First-principles data

MgCu2SiS4 (Pmn2_1), ε_biax = +1.5% in the (100) plane; HSE06; average volume per atom: 19 Å^3/atom; vs experiment: unstrained MgCu2SiS4 (Pmn21): volume 18.83 Å³/atom (293 K, diffraction)
C6H10S6 (C2), at 6 GPa; r2SCAN+D3(BJ); average volume per atom: 10 Å^3/atom
FePd2Co2Pt4 (Cm); PBEsol; average volume per atom: 14 Å^3/atom
In2O6BrCl (R3m); BLYP; average volume per atom: 21 Å^3/atom
Sn3SeTe2 (P-3m1), +1% uniaxial strain parallel to [0001]; LAK; average volume per atom: 33 Å^3/atom
Al4NPAs2 (P3m1), under 2 GPa; PET-OMat-S (machine-learned potential); average volume per atom: 19 Å^3/atom
intermetallic UIr2 (Fd-3m); r2SCAN (remark: doubtful); average volume per atom: 18 Å^3/atom; vs experiment: volume 17.64 Å³/atom (diffraction)
Cu2TlAlSe4 (I-42m); N12; average volume per atom: 23 Å^3/atom
InGaO3 (Cmc21); rev-vdW-DF2; average volume per atom: 13 Å^3/atom; vs experiment: InGaO3 (P63/mmc): volume 11.42 Å³/atom (diffraction)
intermetallic WNb (Cmme); PET-OMAD-S (machine-learned potential); average volume per atom: 17 Å^3/atom
Pd3Pt3Ge8 (P2/m); PBEsol; average volume per atom: 17 Å^3/atom
wurtzite GaAs; LDA; average volume per atom: 22 Å^3/atom; vs experiment: GaAs (F-43m): volume 22.59 Å³/atom (diffraction)
AgInSe2 (silver indium selenide) (P4/mmm); r2SCAN; average volume per atom: 22 Å^3/atom; vs experiment: AgInSe2 (I-42d): volume 27.27 Å³/atom (diffraction)
GeCl2F (I4/mmm); MS-PBEl; average volume per atom: 25 Å^3/atom
KPdF6 (potassium palladium fluoride) (R-3m), -3.6% uniaxial strain parallel to [1-100]; MACE-MPA-0 (machine-learned potential); average volume per atom: 17 Å^3/atom
Ga3SbSe2Te4 (Pm); rev-vdW-DF2; average volume per atom: 28 Å^3/atom